r²SCAN+rVV10 run on SrCoRuGe2 (I-4m2), Pt substituting for Co, 1 in 5 finished: substitution energy E_sub = -1.56 eV
r²SCAN run on HfZrC2 (P-3m1), neutral C vacancy (next to 6 Zr), 36-atom cell finished: density of states N(E) averaged over approximately EF ± 0.4 eV = 0.142 states/eV per atom
r²SCAN+rVV10 run on NbHf4N4 (I4/m), (001) surface, 6.8 Å slab finished: workfunction = 3.08 eV
r²SCAN+rVV10 run on Ga2BN2P (Imm2), (100) surface, 8.0 Å slab finished: ionization potential (IP) = 5.54 eV
SG4 run on Ir2MoTi3 (Cmmm) finished: density of states N(E) averaged over approximately EF ± 0.2 eV = 0.433 states/eV per atom
PBEsol run on Mo2TaC, (11-20) film, thickness t ≈ 8 Å (ordered-cell indices), V substitution at the outermost Mo sites finished: density of states N(E) averaged over approximately EF ± 0.2 eV = 0.913 states/eV per atom, near-EF spin polarization = 27.20 %, max. atomic spin moment ms = 0.526 Bohr magnetons
r²SCAN run on Pt3YAs (I4mm) finished: density of states N(E) averaged over approximately EF ± 0.2 eV = 0.396 states/eV per atom
HSE06 run on PdTi2Si2 (P4/mbm), neutral Si-on-Pd antisite, 30-atom cell, μi = μi(pure element) (remark: doubtful: it includes the strain energy of another functional's geometry) finished: formation energy = 2.22 eV
HSE06 run on Al2CuAg2 (R-3m) (remark: doubtful: it includes the strain energy of another functional's geometry) finished: formation energy = -0.05 eV/atom
HSE06 run on MoHfV2O8 (Cmm2) finished: max. atomic spin moment ms = 1.424 Bohr magnetons
HSE06 run on Sn4Ge3Si5 (Pm), neutral Ge vacancy defect (site 2 of 3), 24-atom cell, μi = μi(pure element) (remark: doubtful: it includes the strain energy of another functional's geometry) finished: formation energy = 2.35 eV
PBEsol run on FeTaGe (P63mc), (11-20) surface, 8.1 Å slab (remark: doubtful) finished: density of states N(E) averaged over approximately EF ± 0.2 eV = 0.808 states/eV per atom, near-EF spin polarization = 7.75 %, max. atomic spin moment ms = 2.085 Bohr magnetons
r²SCAN run on Zr6HfSc (P-6m2), Ta at the Zr position (site 1 of 2), 1-in-18 replacement finished: density of states N(E) averaged over approximately EF ± 0.4 eV = 0.863 states/eV per atom
r²SCAN run on Al11Cu (C2/m), (100) surface, 21.7 Å slab finished: workfunction = 4.08 eV
MS0 run on Ag2SiSSe2 (Cmc21) (remark: doubtful: it includes the strain energy of another functional's geometry) finished: formation energy = -0.26 eV/atom
PBEsol run on Ti3Ni3PtBi4 (Cm) finished: formation energy = -0.34 eV/atom
LDA run on Al4Ga2Ba (Cmmm), (110) surface, 8.6 Å slab finished: calculated bandgap energy = 0.00 eV
OFR2 run on IrWNb6 (Amm2), vanadium at the Nb position (site 1 of 4), 1-in-24 replacement (remark: doubtful: it includes the strain energy of another functional's geometry) finished: substitution energy E_sub = 0.17 eV
HSE06 run on ReTaSi (P-62m), (10-10) surface, 17.8 Å slab finished: calculated bandgap energy = 0.00 eV; vs experiment: bulk ReTaSi (Ima2): band gap 0 eV (a metal, no gap)
HSE06 run on CrAlSe3 (Cmc21) finished: calculated bandgap energy = 1.21 eV
HSE06 run on GaZnPd2Sr (I-4m2), neutral Ga self-interstitial, 25-atom cell, μi = μi(pure element) (remark: doubtful: it includes the strain energy of another functional's geometry) finished: formation energy = 0.85 eV
rev-vdW-DF2 run on Mo3Ta2S5Se5 (Cm), sheet, 2 layers thick (remark: doubtful) finished: workfunction = 5.61 eV
LDA run on antiferroelectric KCN, O at the N position, 1-in-8 replacement finished: net spin magnetization integrated over the cell = 1 Bohr magnetons, max. atomic spin moment ms = 0.644 Bohr magnetons
PET-OMAD-S (machine-learned potential) run on Mg2TeS (Cm) finished: mean atomic volume = 27.4 Å^3/atom